Computed values

Calculations on MgPd (#221) (keeping the MgAu lattice) with revPBE (remark: doubtful) yield a density of states within about 0.2 eV of the Fermi level of 0.425 states/eV per atom and a mean Fermi velocity of 6.677 10⁵ m/s.
With PBE, we obtain for MnCoPtPd (#25) a volume of 14.0 Å³/atom.
Calculations on NaNbO3 (Pm-3m) with r2SCAN (remark: doubtful) yield a hole mass (harmonic mean over directions) of 1.580 m_e.
With PBE, we obtain for VTaO4 (#115) (keeping the ScTaO4 lattice) (remark: doubtful) a largest spin moment on one atom of 1.532 μB.
With optB88-vdW, we obtain for GeZrN2 (#166) a lowest optical phonon at the zone centre (negative if imaginary) of -148.3 cm⁻¹.
Calculations on HfSnO4 (#11) (-0.5% (010) biaxial strain) with PBEsol yield a longest distance from Hf to its first shell of neighbours of 2.347 Å and a strain normal to the (010) plane of 0.392 %.
Calculations on HgZn5Se6 (Pm) (+2% biaxial strain in the (001) plane, other dimensions held) with LDA yield a hole mass (harmonic mean over directions) of 0.142 m_e, an energy relative to the unstrained cell of 8.663 meV/atom and a mean in-plane stress, positive in tension of 2.914 GPa.
Calculations on Au2Cu2InSn (#107) (under +1.12% shear between [110] and [001]) with PBEsol yield a density of states within about 0.2 eV of the Fermi level of 0.296 states/eV per atom, an energy relative to the unstrained cell of 0.230 meV/atom and a shear stress of 0.430 GPa.
With LDA, we obtain for PbSi3C2Ge2 (#156) (keeping the SnSi3C2Ge2 lattice) a density of states within about 0.2 eV of the Fermi level of 0.220 states/eV per atom.
Calculations on Ba2ZrTaO6 (#123) (+2% strain along the [100] axis, no transverse cell relaxation) with PBE yield a calculated band gap of 0.00 eV.
Calculations on Zr4Al2CO (P-31m) with MACE-MPA-0 (machine-learned potential) yield a formation energy of -1.06 eV/atom.
With PBE, we obtain for rutile TaO2 (P42/mnm) a volume of 12.0 Å³/atom. As measured, TaO2 (I41/a) has a volume of 11.31 Å³/atom (diffraction).
With PET-OMAD-S (machine-learned potential), we obtain for InSbS2 (#166) (remark: without LO-TO splitting) a highest zone-center phonon frequency of 223 cm-1.
Calculations on CrNbN2 (#123) (NM calculation) with PBEsol yield a lattice constant a of 2.996 Å, a lattice constant c of 4.198 Å, a density of 7.619 g/cm³ and a mean distance to the nearest neighbour of 2.099 Å.
With PBE, we obtain for Ag3BiS3 (#161) a formation energy of -0.15 eV/atom.
Calculations on HfTiO4 (P21) (+1.6% biaxial strain in the (001) plane) with PET-OMat-S (machine-learned potential) yield a volume of 11.0 Å³/atom.
Calculations on LaPd2Ga3 (P6/mmm) (+1.2% biaxial strain in the (10-10) plane) with r2SCAN yield a density of states within about 0.2 eV of the Fermi level of 0.381 states/eV per atom, an energy relative to the unstrained cell of 3.456 meV/atom and a mean in-plane stress, positive in tension of 2.425 GPa.
With PET-OMAD-S (machine-learned potential), we obtain for ordered TiGa0.25Al0.75 (#65) a formation energy of -0.44 eV/atom.
Calculations on Hf3Mo2CrN6 (#156) with HSE06 (remark: not the ground state) yield a calculated band gap of 0.00 eV.
Calculations on α-quartz SiO2 (P3221) (+3% biaxial strain in the (0001) plane, other dimensions held) with r2SCAN+D3(BJ)-ATM yield a lowest optical phonon at the zone centre (negative if imaginary) of 116.5 cm⁻¹, a mean electronic relative permittivity of 2.334, a long-wavelength refractive index (mean over directions) of 1.528 and a birefringence (extraordinary less ordinary index) of 0.001. When unstrained SiO2 (quartz, P3121) is measured, the refractive index is 1.544 (optical frequencies) and the size of the birefringence is 0.00906 (single crystal, at 632.8 nm). When unstrained SiO2 (α-quartz, P3121) is measured, the electronic permittivity is 2.4.
Calculations on ordered CdSe0.5Te0.5 (#160) with r2SCAN yield a volume of 32.0 Å³/atom.
With EAM (force field), we obtain for WCoNi2 (#216) a volume of 12.4 Å³/atom.
Calculations on ScSbTe3 (#156) with r2SCAN+D3(BJ) yield a formation energy of -0.59 eV/atom.
With r2SCAN, we obtain for Ti3MoSi3Ge (Pmm2) (+2.4% biaxial strain in the (100) plane) a volume of 15.2 Å³/atom.
Calculations on CsCl-type LiAg (uniaxial strain ∥ [110]: +1%) with PBEsol yield a density of 6.319 g/cm³, a mean distance to the nearest neighbour of 2.689 Å, a shortest distance from Ag to its first shell of neighbours of 2.689 Å, a longest distance from Ag to its first shell of neighbours of 2.703 Å and a mean transverse strain of -0.314 %. In the lab, unstrained LiAg (CsCl type, Pm-3m) shows a density of 5.99 g/cm³.
Calculations on CaSrSn2O6 (P4/mmm) with PBE0@PBE yield a calculated band gap of 4.03 eV.
Calculations on ScPb2TaO6 (#38) (-1% (001) biaxial strain) with PBE yield a longest distance from Pb to its first shell of neighbours of 2.469 Å and a strain normal to the (001) plane of 0.779 %.
With PBE, we obtain for Sc5In2N7 (#166) (biaxially strained by +2.25% in the (0001) plane, cell otherwise fixed) a mean electron effective mass of 0.53 m_e.
With PBEsol, we obtain for Hf3Pt (#194) a density of states within about 0.2 eV of the Fermi level of 1.047 states/eV per atom.
With PBEsol, we obtain for PdNi3Ge4 (#6) (P = 15 GPa) a longest distance from Ni to its first shell of neighbours of 2.789 Å and a change in volume of -7.712 %.
Calculations on VSnS4 (Cmmm) with AM05 (remark: without LO-TO splitting) yield a highest zone-center phonon frequency of 358 cm-1.
Calculations on 3R-WS2 (#160) (biaxially strained by -2.25% in the (0001) plane, cell otherwise fixed) with GFN1-xTB (tight binding) yield a calculated smallest direct gap of 2.315 eV. When unstrained WS2 (3R, R3m) is measured, the smallest direct gap is 2.06 eV (77 K, A exciton transition energy, exciton binding not added).